Benchmark for CdI2-type MgI2

Volume. Calculations give 34.28 Å³/atom with r2SCAN+rVV10, 40.08 Å³/atom with GGA-PBE, 32.07 Å³/atom with DFT-LDA, 34.59 Å³/atom with GGA-PBEsol, 33.6 Å³/atom with SevenNet-0+D3(BJ) (machine-learned potential), 34.66 Å³/atom with optB88-vdW, 38.32 Å³/atom with HSE, 33.16 Å³/atom with CHGNet 0.3.0+D3(BJ) (machine-learned potential), 36.01 Å³/atom with r2SCAN0, 34.09 Å³/atom with OFR2, 38.83 Å³/atom with PBE0, 33.98 Å³/atom with MACE-MPA-0+D3(BJ) (machine-learned potential), 36.31 Å³/atom with vdW-DF2 and 36.26 Å³/atom with r²SCAN. In the lab it is 34.18 Å³/atom (150 K, diffraction).

Cohesive energy. Calculations give 2.68 eV/atom with diffusion Monte Carlo, on the r2SCAN+rVV10 structure, 2.54 eV/atom with RPA, on the r2SCAN+rVV10 structure, 2.8 eV/atom with r2SCAN+rVV10, 2.7 eV/atom with diffusion Monte Carlo on cohesion (with LDA's fixed nodes), 2.63 eV/atom with r²SCAN, 2.74 eV/atom with AFQMC, on the r2SCAN+rVV10 structure and 2.741 eV/atom with AFQMC on cohesion (with the RPA's size correction). Experiment gives 174.3 kcal/mol, or 2.519 eV per atom (298 K), 2.52 eV per atom (heats of formation) and 180 kcal/mol, or 2.602 eV per atom.

Formation energy. Calculations give -1.222 eV/atom with PBE0, -1.23 eV/atom with r²SCAN, -1.517 eV/atom with DFT-LDA, -1.156 eV/atom with r2SCAN-L, -1.471 eV/atom with r2SCAN+D3(BJ), -1.066 eV/atom with GGA-PBEsol, -1.11 eV/atom with vdW-DF2, -1.235 eV/atom with PET-MAD (a learned potential that was trained on r2SCAN), at its own relaxed structure and not DFT's, -1.29 eV/atom with RPA, on the r2SCAN+rVV10 structure, -1.227 eV/atom with r2SCAN+D3, -1.209 eV/atom with HSE, -1.068 eV/atom with GGA-PBE, -1.223 eV/atom with r2SCAN+rVV10 and -1.178 eV/atom with SCAN. In the lab it is -86 kcal/mol, or -1.24 eV/atom (formation enthalpy, 298 K), -364 kJ/mol, or -1.258 eV/atom (formation enthalpy, 298 K) and -366.9 kJ/mol, or -1.268 eV/atom (formation enthalpy, hexagonal, 298 K).

Density. Calculations give 4.488 g/cm³ with r2SCAN+D3(BJ), 4.5 g/cm³ with optB86b-vdW, 4.595 g/cm³ with PBE+D3(BJ), 4.49 g/cm³ with rev-vdW-DF2, 4.77 g/cm³ with HSE06+D3 and 4.49 g/cm³ with r2SCAN+rVV10. Measurements give 4.43 g/cm³ (298 K) and 4.4 g/cm³.

Lattice constant a. Calculations give 4.154 Å with r2SCAN+D3, 4.165 Å with r2SCAN+D4, 4.169 Å with MS2, 4.186 Å with r²SCAN, 4.129 Å with GGA-PBEsol, 4.121 Å with PBE+D3(BJ), 4.158 Å with optB86b-vdW, 4.177 Å with PBE0, 4.086 Å with HSE06+D3, 4.304 Å with vdW-DF2, 4.207 Å with GGA-PBE, 4.176 Å with HSE, 4.076 Å with DFT-LDA and 4.18 Å with r2SCANh. Experiment gives 4.14 Å (CdI2 type) and 4.15 Å (CdI2 type).

Lattice constant c. Calculations give 6.859 Å with vdW-DF-cx, 6.846 Å with rev-vdW-DF2, 6.749 Å with revPBE+D3, 7.17 Å with r2SCAN0, 7.842 Å with GGA-PBE, 6.899 Å with r2SCAN+D3(BJ), 6.854 Å with optB86b-vdW, 7.172 Å with r²SCAN, 7.71 Å with PBE0, 7.612 Å with HSE, 6.688 Å with DFT-LDA, 7.026 Å with GGA-PBEsol, 7.315 Å with BEEF-vdW and 6.694 Å with HSE06+D3. Measurements give 6.88 Å (CdI2 type).